Simulation summary

With MACE-MPA-0+D3(BJ) (machine-learned potential), we obtain for Cs4Ag2AsSb (space group Amm2) a ΔH_f of -0.35 eV per atom.
With revTPSS, we obtain for PdNi7Si8 (space group Cm) (remark: doubtful: it includes the strain energy of another functional's geometry) a ΔH_f of -0.56 eV per atom.
With MACE-MPA-0 (machine-learned potential), we obtain for Ti2Co4IrPt (space group P4/mmm) a ΔH_f of -0.47 eV per atom.
Calculations on UFe4C4 (space group I4/m) with optB88-vdW (remark: doubtful: it includes the strain energy of another functional's geometry) yield a ΔH_f of -0.07 eV per atom.
With WC, we obtain for Li4CoSn2S7 (space group C2) (remark: doubtful: it includes the strain energy of another functional's geometry) a ΔH_f of -0.79 eV per atom.
Calculations on LaPt2P (space group Cmmm) with GGA-PBEsol yield a ΔH_f of -1.11 eV per atom.
With GGA-PBEsol, we obtain for V2AlC (space group R3m) a ΔH_f of -0.54 eV per atom. In the lab, V2AlC (P63/mmc) shows a formation enthalpy of -188.3 kJ/mol (298 K, from measured equilibrium temperature).
Calculations on PbSnZn2Te4 (space group P3m1) with r2SCAN+D3(BJ) (remark: doubtful: it includes the strain energy of another functional's geometry) yield a ΔH_f of -0.30 eV per atom.
With DFT-LDA, we obtain for Sc4In2GaN7 (space group I4mm) (remark: doubtful: it includes the strain energy of another functional's geometry) a ΔH_f of -1.37 eV per atom.
Calculations on RuCuAl2 (space group P4/mmm) with DFT-LDA yield a ΔH_f of -0.52 eV per atom.
Calculations on Sn4SO7 (space group R3) with GGA-PBEsol yield a ΔH_f of -1.37 eV per atom.
With PET-OMat-S (machine-learned potential), we obtain for PbSi5Ge6 (space group C222) a ΔH_f of 0.11 eV per atom.
Calculations on ZrPdAg (space group I4mm) with rSCAN yield a ΔH_f of -0.48 eV per atom.
With WC, we obtain for Hg5Cd2Te7 (space group R-3m) (remark: doubtful: it includes the strain energy of another functional's geometry) a ΔH_f of -0.17 eV per atom.
With GGA-PBEsol, we obtain for CoCu3In4 (space group P4/mmm) a ΔH_f of 0.11 eV per atom.
Calculations on Mg3CuZn2CdSi2 (space group Amm2) with PET-MAD-S 1.6 (machine-learned potential) yield a ΔH_f of -0.05 eV per atom.